{"compound": "sylvanite (AgAuTe4)", "experimental value": "highest zone-centre phonon = 158 cm⁻¹ (300 K, polarized Raman)", "method": "r2SCAN+rVV10", "remark": "without LO-TO splitting", "ω_max(Γ) [cm⁻¹]": 172}
{"compound": "Ba3NiTa2O9", "space_group": "P-3m1, trigonal", "method": "B3LYP", "calculated bandgap energy [eV]": 5.3}
{"compound": "c-Zr3N4", "space_group": "I-43d", "method": "vdW-DF-cx", "heat of formation [eV per atom]": -1.8}
{"compound": "Cs2Hg3S4", "space_group": "Ibam, orthorhombic", "experimental value": "volume = 29.19 Å³/atom (293 K, diffraction)", "method": "BEEF-vdW", "volume per atom [A^3/atom]": 32}
{"compound": "tetragonal TlInTe2", "space_group": "I4/mcm", "system": "on the r2SCAN+rVV10 structure", "experimental value": "band gap = 0.86 eV (indirect)", "method": "an optimally tuned hybrid with spin-orbit coupling", "calculated bandgap energy [eV]": 0.9}
{"compound": "c-BN", "experimental value": "a = 3.615 Å (cubic (fcc))", "method": "vdW-DF3-opt2", "a [Å]": 3.616}
{"compound": "rock-salt LaN", "space_group": "Fm-3m", "experimental value": "cohesive energy = 289 kcal/mol (six-coordinate structure)", "method": "r2SCAN+rVV10", "cohesive energy E_coh [eV per atom]": 6.10}
{"compound": "β′-Ni2TiAl", "method": "GGA-PBEsol", "Ni spin moment [μB]": 0.00}
{"compound": "L12 Zr3Al", "method": "HSE", "total magnetic moment per atom [μ_B/atom]": 0.0}
{"compound": "Ba2V2Te2O11", "space_group": "P21/m, monoclinic", "method": "vdW-DF3-opt2", "heat of formation [eV per atom]": -2.3}
{"compound": "In4Te3", "space_group": "Pnnm, orthorhombic", "system": "on the r2SCAN+rVV10 structure", "experimental value": "band gap = 0.48 eV (In4Se3 type, orthorhombic, direct)", "method": "DD-RSH-CAM", "calculated direct gap Eg^dir [eV]": 0.46}
{"compound": "rock-salt EuO", "experimental value": "ordered moment = 6.9 μB (rock salt, for Eu)", "method": "rev-vdW-DF2", "Eu spin moment [μB]": 6.55}